DFT results

[r²SCAN-L] La2NiP2 [I4/mmm, no. 139], (100) in-plane biaxial strain of +1.5%: mean atomic volume = 25.2 Å³ per atom
[AM05] BaAuSi [P63/mmc, no. 194]: ΔHf = -0.60 eV atom⁻¹
[HSE06@PBE] zinc metasilicate [R-3c, no. 167]: calculated E_gap = 4.58 eV
[r2SCAN] BeZnSTe [R3m, no. 160]: mean atomic volume = 21.4 Å³ per atom
[rVV10] AgMgZn4 [P-6]: calculated E_gap = 0.00 eV
[WC] NaH2N [C2, no. 5]: mean atomic volume = 9.8 Å³ per atom; vs experiment: NaH2N (Fddd): volume = 11.79 Å³/atom (diffraction)
[r²SCAN-L] ordered Ga0.5Al0.5BN2 [R3m, no. 160], at a pressure of 3 GPa: mean atomic volume = 8.3 Å³ per atom
[r2SCAN] TiSiC2 [P-4m2], -0.5% uniaxial strain along [110]: strain-induced change in total energy = 0.101 meV atom⁻¹, stress along the uniaxial loading direction (positive for tension) = -0.520 GPa